Simulation summary

According to SCAN, orthorhombic ordered PtGe0.5Si0.5 (Pmc2_1) (+2.25% shear strain between [100] and [001]) has a calculated band-gap energy of 0.0 eV.

At the PBE+D3(BJ) level, monoclinic ordered W0.75Mo0.25Se1.5Te0.5 (Pm) (-0.8% biaxial strain in the (001) plane) shows a volume per atom of 21 Å^3/atom.

According to DFT (PBEsol), tetragonal ordered Hf0.25Zr0.25Ti0.5Se2 (P422) has a minimum optical phonon frequency ω_min at the Γ point (imaginary modes negative) of -61.02 1/cm.

At the TPSS level, orthorhombic VTaO5 (Pmn2_1) (remark: doubtful: it includes the strain energy of another functional's geometry) shows a ΔHf of -2.5 eV/atom.

At the GFN1-xTB (tight binding) level, monoclinic Pt2SnTiS8 (C2/m) (remark: doubtful: it relaxed to a cell whose proportions differ from the given one's by over 8%) shows a volume per atom of 19 Å^3/atom.

According to r²SCAN+rVV10, orthorhombic CuO (Cmce) (-2.4% biaxial strain in the (001) plane) has a N(E) within ~0.2 eV of EF of 0.671 states/eV per atom.

At the DFT (PBEsol) level, a sheet of HfVSe4 (on the lattice of HfVS4) shows a N(E) within ~0.2 eV of EF of 0.538 states/eV per atom, a spin polarisation near the Fermi level of 36.33 % and a maximum local spin moment of 0.821 Bohr magnetons.

According to MACE-MPA-0 (machine-learned potential), ScGaN2 (Pna21) has a volume per atom of 13 Å^3/atom.

At the PET-MAD-S 1.6+D3(BJ) (machine-learned potential) level, AlBNP (P-6m2) (+4.5% shear strain between [1-100] and [11-20]) (remark: without LO-TO splitting) shows a highest Γ-point phonon frequency of 1057 1/cm.

According to DFT (PBEsol), cubic double perovskite ReCrSr2O6 (-3.6% biaxial strain in the (111) plane, other dimensions held) (remark: doubtful) has a N(E) within ~0.2 eV of EF of 0.217 states/eV per atom, a spin polarisation near the Fermi level of -88.36 %, a maximum local spin moment of 2.040 Bohr magnetons, a strain-induced change in total energy of 46.91 meV per atom and an avg. in-plane stress (+ = tension) of -18.90 GPa.

According to r2SCAN meta-GGA, monoclinic MgCd5Te6 (C2/m) has a density of 6.624 g/cm³, a mean nearest-neighbor separation of 2.930 angstrom, a cell parameter a of 22.52 angstrom, a cell length b of 4.285 angstrom, a c of 7.439 angstrom and a β (conventional cell) of 109.2 °.

At the r2SCAN meta-GGA level, trigonal Ta2ZrC3 (P-3m1) (+2.4% uniaxial strain along [0001]) shows a cell parameter a of 3.189 angstrom, a c of 8.060 angstrom, a density of 11.45 g/cm³, a mean nearest-neighbor separation of 2.258 angstrom, a min. Ta–1NN distance of 2.236 angstrom and a distance from Ta to its farthest first-shell neighbor of 2.260 angstrom.

At the r2SCAN meta-GGA level, low clinoenstatite MgSiO3 (+1.6% biaxial strain in the (010) plane) shows a cell parameter a of 9.525 angstrom, a cell length b of 8.709 angstrom, a c of 5.248 angstrom, a density of 3.147 g/cm³, a mean nearest-neighbor separation of 1.698 angstrom and a min. O–1NN distance of 1.592 angstrom. Measurements on MgSiO3 (P21/c) find a = 9.607, b = 8.815, c = 5.169 Å (299 K, X-ray powder diffraction, on the paper's own axes). Measurements on unstrained MgSiO3 (monoclinic, P21/c) find a density of 3.18 g/cm³.

According to DFT (PBEsol), orthorhombic ordered TiTaSi1.5Ge0.5 (Pmm2) (+1.2% biaxial strain in the (001) plane) has a distance from Si to its farthest first-shell neighbor of 3.149 angstrom and a (001) out-of-plane strain of -1.405 %.

According to DFT (PBE), hexagonal Mn12Tb2P7 (P-6) has a volume per atom of 13 Å^3/atom.

At the DFT (PBE) level, hexagonal TaAs (P6_3/mmc) (remark: doubtful: it includes the strain energy of another functional's geometry) shows a ΔE relative to I41md of 82.86 meV per atom.